Simulation summary

Q: What does AM05 give for iron(II) orthosilicate (Fe2SiO4) (Pnma, no. 62)?
A: The lattice parameter a is 9.946 angstrom, the unit-cell edge length b is 5.815 angstrom and the unit-cell parameter c is 5.011 angstrom.
In the lab, it shows a = 10.448, b = 6.076, c = 4.814 Å (77 K, diffraction, on the paper's own axes).

Q: What does RPBE give for B2 LaAg?
A: The lattice parameter a is 3.883 angstrom.
Experiment gives it a = 3.815 Å (295 K).

Q: What does OFR2 give for alpha-Ta5Si3 (I4/mcm)?
A: The lattice parameter a is 6.505 angstrom and the unit-cell parameter c is 11.814 angstrom.
When it is measured, a = 6.516 Å (T2, tetragonal).

Q: What does RPBE give for NaBa4Sb3O12 (Im-3m, no. 229)?
A: The lattice parameter a is 8.495 angstrom.
In experiments on it, a = 8.221 Å (cubic).

Task: estimate the revPBE result for ErVO4 (I41/amd).
Answer: lattice parameter a 7.191 angstrom and unit-cell parameter c 6.309 angstrom
When ErVO4 (I41/amd) is measured, a = 7.098, c = 6.272 Å (diffraction).

Task: estimate the HSE result for Mg2Cu (Fddd, no. 70).
Answer: lattice parameter a 5.282 angstrom, unit-cell edge length b 9.071 angstrom and unit-cell parameter c 18.289 angstrom
In the lab, it shows a = 9.07 Å (oF48, on the paper's own axes).

Q: What does rVV10 give for YbAgGe (P-62m)?
A: The lattice parameter a is 7.211 angstrom and the unit-cell parameter c is 4.276 angstrom.
Measurements on it find a = 7.05, c = 4.14 Å (hexagonal ZrNiAl-type, 300 K, diffraction).

Q: What does BLYP give for skutterudite rhodium triantimonide?
A: The lattice parameter a is 9.576 angstrom.
In the lab, it shows a = 9.232 Å (CoAs3 type).

Q: What does LAK give for potassium red bronze (KMo3O9)?
A: The lattice parameter a is 14.452 angstrom, the unit-cell edge length b is 7.661 angstrom, the unit-cell parameter c is 6.437 angstrom and the unit cell parameter beta is 92.97 deg.

Task: estimate the revTPSS result for RbPb2Cl5 (P2_1/c, no. 14).
Answer: lattice parameter a 9.053 angstrom, unit-cell edge length b 8.018 angstrom, unit-cell parameter c 12.669 angstrom and unit cell parameter beta 90.09 deg

Q: What does r²SCAN+U give for nickelous sulfate (NiSO4) (Cmcm, no. 63)?
A: The lattice parameter a is 5.170 angstrom, the unit-cell edge length b is 7.864 angstrom and the unit-cell parameter c is 6.323 angstrom.
Measurements on it find a = 5.155, b = 7.842, c = 6.338 Å (diffraction, on the paper's own axes).

Task: estimate the r²SCANh result for indium monoiodide (InI) (Cmcm, no. 63).
Answer: lattice parameter a 4.882 angstrom, unit-cell edge length b 12.898 angstrom and unit-cell parameter c 4.827 angstrom
As measured, it has a = 4.75, b = 12.76, c = 4.91 Å (diffraction, on the paper's own axes).

Task: estimate the vdW-DF3-opt2 result for Sr4V2O4(Se2O5)(SeO3)4 (Fdd2).
Answer: lattice parameter a 12.153 angstrom, unit-cell edge length b 25.003 angstrom and unit-cell parameter c 12.731 angstrom
In experiments on it, a = 12.158, b = 25.161 Å (single crystal, 296 K, single-crystal X-ray diffraction, on the paper's own axes).

Task: estimate the AM05 result for diiridium trisulfide (Ir2S3) (Pbcn, no. 60).
Answer: lattice parameter a 8.413 angstrom, unit-cell edge length b 5.985 angstrom and unit-cell parameter c 6.108 angstrom

Task: estimate the GGA-PBE result for alpha-moly disilicide (I4/mmm, no. 139).
Answer: lattice parameter a 3.217 angstrom and unit-cell parameter c 7.873 angstrom
Experiment gives it a = 3.2, c = 7.8 Å (tetragonal).

Q: What does MS2 give for HgSO4 (Pmn21)?
A: The lattice parameter a is 6.607 angstrom, the unit-cell edge length b is 4.808 angstrom and the unit-cell parameter c is 4.867 angstrom.
Experimentally, it has a = 6.572, b = 4.778, c = 4.812 Å (diffraction, on the paper's own axes).

Task: estimate the r²SCAN+rVV10 result for Cu2Sb (P4/nmm).
Answer: lattice parameter a 3.975 angstrom and unit-cell parameter c 6.038 angstrom
In the lab, it shows a = 3.99, c = 6.09 Å (Cu2Sb type).

Q: What does BEEF-vdW give for TbN (Fm-3m)?
A: The lattice parameter a is 4.956 angstrom.
Experiment gives TbN (Fm-3m) a = 4.933 Å (NaCl type).

Task: estimate the BEEF-vdW result for rock-salt SnTe (Fm-3m).
Answer: lattice parameter a 6.484 angstrom
Experiment gives it a = 6.328 Å.

Q: What does HSE06+D3 give for palladium thiophosphate (Pd3P2S8) (P-3m1, no. 164)?
A: The lattice parameter a is 6.757 angstrom and the unit-cell parameter c is 7.164 angstrom.
When it is measured, a = 6.836, c = 7.239 Å (trigonal, single crystal).

Task: estimate the revTPSS result for Cs3Cu2I5 (Pnma, no. 62) (remark: it relaxed far from the starting structure).
Answer: lattice parameter a 10.291 angstrom, unit-cell edge length b 11.785 angstrom and unit-cell parameter c 14.454 angstrom
In experiments on it, a = 10.147, b = 11.675, c = 14.386 Å (diffraction, on the paper's own axes).

Q: What does rev-vdW-DF2 give for Tl2BiP2S7 (C2/c, no. 15)?
A: The lattice parameter a is 23.133 angstrom, the unit-cell edge length b is 6.705 angstrom, the unit-cell parameter c is 18.491 angstrom and the unit cell parameter beta is 120.97 deg.

Q: What does optB88-vdW give for iron(III) selenite (Fe2(SeO3)3) (P6_3/m, no. 176)?
A: The lattice parameter a is 7.876 angstrom and the unit-cell parameter c is 7.404 angstrom.
Measurements on it find a = 7.872, c = 7.326 Å (293 K, diffraction).

Q: What does BLYP give for dicobalt boride (Co2B) (I4/mcm, no. 140)?
A: The lattice parameter a is 4.992 angstrom and the unit-cell parameter c is 4.380 angstrom.
Experiment gives it a = 5.016, c = 4.221 Å (C16 type).